DFT results

With PBE, we obtain for the (100) surface of NbMo (Cmmm) (9.7 Å film) an electron work function of 3.75 eV.
Calculations on a neutral N vacancy (site 2 of 3) in Hf4TiN5 (R-3m) (30-atom cell, from the pure elements) with MACE-MPA-0 (machine-learned potential) yield a defect formation energy of 3.21 eV.
With PBE, we obtain for InGaPSb (R3m) a density of states within about 0.2 eV of the Fermi energy of 0.147 states/eV per atom.
Calculations on an In-for-Te substitution (In_Te) in vacancy-ordered double perovskite Cs₂TeCl₆ (Fm-3m, No. 225) (1 of 4 replaced) with r2SCAN yield an a-axis length of 10.53 angstrom, a mean dopant-site bond length (CN = 6) of 2.538 angstrom and a relative change in mean atomic volume of -1.374 %.
Calculations on PtRu3Ni2Si3 (Amm2) with PBE (remark: doubtful: it includes the strain energy of another functional's geometry) yield a formation enthalpy of -0.49 eV atom⁻¹.
With PET-OMat-S (machine-learned potential), we obtain for rhombohedral Sb(0001) surface (14.7 Å slab) a surface formation energy of 0.19 J m⁻².
Calculations on Hf₃TiN₂(010) surface (Amm2, No. 38) (7.5 Å slab) with PBEsol yield a density of states within about 0.2 eV of the Fermi energy of 0.856 states/eV per atom.
Calculations on the (11-20) surface of Nb3VC2 (P3m1) (4.6 Å film) with r2SCAN yield a surface formation energy of 3.11 J m⁻².
Calculations on a Sn-for-Al substitution (Sn_Al) (next to 6 Al and 6 Mn) in VMnAlC (P-6m2, No. 187) (25% Sn doping) with PBE yield a density of states within about 0.4 eV of the Fermi energy of 0.775 states/eV per atom, a spin polarisation in the vicinity of the Fermi level of 4.22 %, a M_tot per cell of 5.888 μ_B and a largest atomic spin magnetic moment of 1.502 μ_B.
With PBE, we obtain for Rb₃Bi(0001) surface (P6₃/mmc, No. 194) (11.6 Å slab) a mean nearest-neighbor separation of 3.837 angstrom, a height difference between the highest and lowest nuclei in the film of 9.669 angstrom and a minimum interatomic distance of 3.775 angstrom.
With PBEsol, we obtain for an O-for-N substitution (O_N) (site 2 of 2) in La₂Hf₃CN₄ (R-3m, No. 166) (25% O doping) a density of states within about 0.4 eV of the Fermi energy of 0.261 states/eV per atom.
With PET-OMat-S (machine-learned potential), we obtain for Ga₃AsSb₂(11-20) surface (P3m1, No. 156) (4.3 Å slab) a surface formation energy of 0.37 J m⁻².
With PET-OMat-S (machine-learned potential), we obtain for FeCoN (Pmn2₁, No. 31) (remark: without LO-TO splitting) a maximum zone-center phonon frequency (no LO-TO splitting) of 561 1/cm.
With RPBE, we obtain for the (001) surface of Mo (Im-3m) (6.3 Å film) a density of states within about 0.2 eV of the Fermi energy of 1.214 states/eV per atom.
Calculations on TaNbS₂Se₂ (C2/m, No. 12) with PBE+D3(BJ) yield an a-axis length of 12.49 angstrom, a cell parameter along the b axis of 3.372 angstrom, a lattice parameter c of 5.843 angstrom, a mass per unit volume of 6.749 g/cm^3, a mean nearest-neighbor separation of 2.508 angstrom and a cell angle beta (conventional cell) of 97.28 deg.
With PBE0@PBE, we obtain for GaAlN₂ (Pmc2₁, No. 26) a computed band gap Eg of 5.00 eV.
With HSE06+D4, we obtain for Mg2CdZnO4 (P3m1) a computed largest Eg near the Fermi energy of 2.469 eV and a computed gap between the highest occupied and lowest unoccupied levels of 2.469 eV.
With PBE+D3(BJ), we obtain for a two-dimensional (2D) nanosheet of W₃S₄Se₂ (Cm, No. 8) (2 monolayers) (remark: doubtful) an ionization energy of 4.62 eV.
With PBE, we obtain for the neutral N vacancy (V_N) (site 2 of 8) in GeSi₅N₈ (Pm, No. 6) (28-atom supercell) (remark: doubtful) a M_tot per cell of 1 μ_B.
Calculations on Mg₃ZnO₄ (Pm-3m, No. 221) with PBE yield a polycrystalline transverse sound velocity of 4.899 km s⁻¹ and a ΘD (elastic) of 756.0 K.
Calculations on TiTaNbC3 (I4mm) with PBE yield a density of states within about 0.2 eV of the Fermi energy of 0.336 states/eV per atom.
Calculations on the neutral In vacancy (V_In) (site 3 of 3) in In₃Ga₃Al₂N₈ (Cm, No. 8) (32-atom supercell) with PBE yield a computed largest Eg near the Fermi energy of 0.209 eV and a computed gap between the highest occupied and lowest unoccupied levels of 0.028 eV.
Calculations on δ′-NbN(10-10) surface (7.7 Å slab) with PBEsol yield a density of states within about 0.2 eV of the Fermi energy of 0.470 states/eV per atom.
Calculations on half-Heusler NiMnSb(110) surface (4.1 Å slab) with LDA (remark: doubtful: the average over energy may be far from the value at the Fermi level itself, and can even change the other way) yield a spin polarisation in the vicinity of the Fermi level of 70.24 %.
Calculations on ScNi2 (Fd-3m) with LDA yield a density of states within about 0.4 eV of the Fermi energy of 0.833 states/eV per atom.
Calculations on RhCuAl₄(100) surface (I422, No. 97) (5.9 Å slab) with PBE yield an electron work function of 4.31 eV.
With r2SCAN, we obtain for the neutral Th vacancy (V_Th) in β-ThCl₄ (Cl-rich limit, 30-atom supercell) (remark: doubtful: the cell, or its vacuum, may be too small for this result) a defect formation energy of 1.10 eV.
With PET-OMat-S (machine-learned potential), we obtain for Hf₂CSi (Pmn2₁, No. 31) a formation enthalpy of -0.53 eV atom⁻¹.
With PBEsol, we obtain for Mn₂V₂O₇ (C2/m, No. 12) an a-axis length of 6.242 angstrom, a cell parameter along the b axis of 8.629 angstrom and a lattice parameter c of 5.009 angstrom. In experiments on it, a = 6.71, b = 8.726, c = 4.97 Å (on the paper's own axes).
With SevenNet-0 (machine-learned potential), we obtain for FeCo₄ (I4/mmm, No. 139) an atomic volume of 10.8 A^3/atom.
Calculations on WMoN₂(11-20) surface (P3m1, No. 156) (7.3 Å slab) with PBEsol yield an electron work function of 4.25 eV.
Calculations on 9R-ZnS(11-20) surface (R3m, No. 160) (7.7 Å slab) with RPBE+U (remark: doubtful: it includes the strain energy of another functional's geometry) yield a surface formation energy of 0.30 J m⁻².